DFT results

crystal; symmetry; case; observed; functional; remark; result
Hf3N2O3; Cmcm; -; -; PET-OMAD-S (machine-learned potential); -; volume 13.7 Å^3/atom
hafnium zirconate (HfZrO₄); P4/mmm; -; -; r²SCAN; -; "lowest zone-center optical phonon frequency (negative if imaginary) -232.6 cm⁻¹; average ε_∞ 5.117; long-wavelength index of refraction (isotropic average) 2.262; extraordinary minus ordinary refractive index 0.000"
VFe2; P-3m1; -; -; PET-OMat-S (machine-learned potential); -; formation energy 0.11 eV atom⁻¹
InCuPdCo; F-43m; at 4 GPa; -; PBEsol; -; magnetic moment 0.38 Bohr magnetons per atom
ZrCl3; P63/mcm; +2% biaxial strain in the (11-20) plane; -; LDA; doubtful; DOS within ~0.2 eV of E_F 0.440 states/eV per atom
Zn₃Cs₂N₂Se; P6/mmm; at 3 GPa; -; PBE; -; calculated lowest direct bandgap 0.629 eV
Sc₂PCl₃; P4/mmm; -; -; r²SCAN; -; DOS within ~0.2 eV of E_F 0.280 states/eV per atom
zinc-blende cadmium(II) telluride; -; -; highest zone-centre phonon = 141 cm⁻¹ (Raman scattering); PBE+D3(BJ); without LO-TO splitting; highest optical phonon frequency at Γ 141 cm⁻¹
AlGaIn₄P₆; Cm; -1.5% uniaxial strain along [100]; -; rVV10; -; average electron effective mass 0.09 m0
In₂TeS; R-3m; -; -; LDA; -; formation energy -0.44 eV atom⁻¹
NbTiSr₂O₆; P4/mmm; +2.25% biaxial strain in the (001) plane; -; revTPSS; -; DOS within ~0.2 eV of E_F 0.215 states/eV per atom
ZrAl₂O₅; Cmcm; +2% biaxial strain in the (001) plane; -; rigid-ion Morse (force field); -; volume 11.5 Å^3/atom
TaSbSe₅; I4mm; -; -; MACE-MPA-0 (machine-learned potential); -; volume 47.3 Å^3/atom
gallium monoarsenide (GaAs); Pa-3; on the lattice of InAs; "unstrained GaAs (F-43m): longitudinal speed of sound = 5.2 km/s (293 K), transverse speed of sound = 3.35 km/s (300 K); unstrained GaAs (cubic, F-43m): Debye temperature = 344 K"; GFN1-xTB (tight binding); -; "isotropic aggregate V_P 3.741 km/s; aggregate shear-wave velocity V_S 2.243 km/s; elastic Debye temperature θ_D 255.9 K"
V₂Ti₃S₂Se₈; P3m1; -; -; PBE+D3(BJ); -; formation energy -1.00 eV atom⁻¹
rock-salt scandium(III) nitride; Fm-3m; -; a = 4.44 Å (diffraction), density = 4.21 g/cm³ (cubic, theoretical density); PBEsol; -; "a-axis lattice constant 4.465 Å; mass density 4.401 g/cc; nearest-neighbor distance averaged over all atoms 2.232 Å"
graphite (carbon); P6₃/mmc; -; highest zone-centre phonon = 1588 cm⁻¹ (graphite, E2u intralayer mode, IR active, infrared reflectance); r2SCAN+rVV10; without LO-TO splitting; highest optical phonon frequency at Γ 1549 cm⁻¹
Al₄CuNiW₂; P4/mmm; -; -; TPSS; -; DOS within ~0.2 eV of E_F 0.823 states/eV per atom
SnZrCs₄I₁₂; R-3m; +2.25% biaxial strain in the (11-20) plane, other dimensions held; -; rev-vdW-DF2; -; average electron effective mass 0.51 m0
Ga₂AsSb; Pmc2₁; -; GaAs0.5Sb0.5 (alloy, F-43m): band gap = 0.81 eV; PBE; -; calculated energy gap 0.00 eV
Cr₄TaCN₄; P3m1; -; -; MACE-MPA-0 (machine-learned potential); -; volume 8.8 Å^3/atom
clinopyroxene magnesium metagermanate; -; at 1.5 GPa; -; rev-vdW-DF2; -; hole effective mass (harmonic mean over directions) 2.101 m0
SiO2; Cc; +1% uniaxial strain along [010]; -; PBEsol+D3(BJ); doubtful; hole effective mass (harmonic mean over directions) 2.886 m0
AlB₃N₄; Imm2; -; -; PBEsol+D3(BJ); doubtful: it relaxed to a cell whose proportions differ from the given one's by over 8%; volume 9.2 Å^3/atom